DFT results

Compound	Symmetry	System	Method	Volume [Å³/atom]	measured
Ba₅Ag₆C₃₂	No. 12	-	r2SCAN+rVV10	14.5	-
NaIn7Sb7	P3m1	-	r2SCAN+rVV10	33.5	-
InAlS₃	No. 36	-	r2SCAN+rVV10	22.3	-
FeGa4	Im-3m	-	DFT (r2SCAN)	17.0	-
Gd₂Zr₂O₇ (gadolinium zirconate)	No. 40	-	DFT (r2SCAN)	13.3	-
KCuU₂V₂O₁₂	No. 14	-	DFT (r2SCAN)	18.2	-
TaPt₁₀Cu₄	No. 87	-	DFT (r2SCAN)	14.5	-
Ca₁₅CuO₁₆	No. 12	-	r2SCAN0	13.4	-
LaMgNTe	No. 129	-	r2SCAN+rVV10	24.2	-
Ni₂RuSi₃	No. 25	-	DFT (r2SCAN)	11.7	-
CaYGe₃	No. 59	-	DFT (r2SCAN)	22.6	-
Ta₂WMo₂O₁₄	No. 2	-	r2SCAN+rVV10	13.9	-
Li6CuAl2	R-3m	-	DFT (r2SCAN)	15.3	-
Bi₂CuO₄ (bismuth cuprate)	No. 2	-	r2SCAN+U+rVV10	14.5	Bi2CuO4 (P4/ncc): volume = 14.96 Å³/atom (30 K, diffraction)
(COS)(CO2)7	R3	-	r2SCAN+rVV10	14.8	-
Cs₂KLuH₆	No. 225	-	DFT (r2SCAN)	21.4	-
SnNbS₂	No. 14	-	r2SCAN+rVV10	20.9	SnNbS2 (P63/mmc): volume = 20.78 Å³/atom (diffraction)
NaCdInI₂Br₂	No. 62	-	DFT (r2SCAN)	39.8	-
Ag₁₁V₁₂IF₇₂	No. 8	no spin	DFT (r2SCAN)	14.8	-
Mg₂SiO₄ (dimagnesium silicate)	No. 148	-	DFT (r2SCAN)	12.4	Mg2SiO4 (Pnma): volume = 10.37 Å³/atom (diffraction)
double perovskite Ba₂DyTaO₆	No. 87	-	DFT (r2SCAN)	15.1	-
Ca₃CuAsSe₂	No. 194	-	r2SCAN+rVV10	23.1	-
Li₆La₂Al₆Ti₂O₁₉	No. 148	-	r2SCAN+U	9.7	-
Cs3TeF	Pm-3m	-	r2SCAN+rVV10	38.5	-
Sc₃Hf₅N₈	No. 166	-	DFT (r2SCAN)	11.5	-
CuMoO₄ (cupric molybdate)	No. 15	-	r2SCAN+U	16.5	CuMoO4 (P-1): volume = 11.13 Å³/atom (diffraction)
O3-cobalt(IV) oxide	-	-	HSE06+D3	9.9	CoO2 (Cm): volume = 10.12 Å³/atom (diffraction)
BeCN₂	No. 14	-	DFT (r2SCAN)	7.5	-
NaNi₁₇CuIn₃₆Sn₅	No. 1	-	DFT (r2SCAN)	19.5	-
CoRuAs	No. 189	-	DFT (r2SCAN)	12.9	-
Pb₂ZrO₆	No. 14	-	DFT (r2SCAN)	13.7	-
ZnAl₂S₄ (zinc aluminum sulfide)	No. 227	-	DFT (r2SCAN)	17.9	volume = 17.88 Å³/atom (diffraction)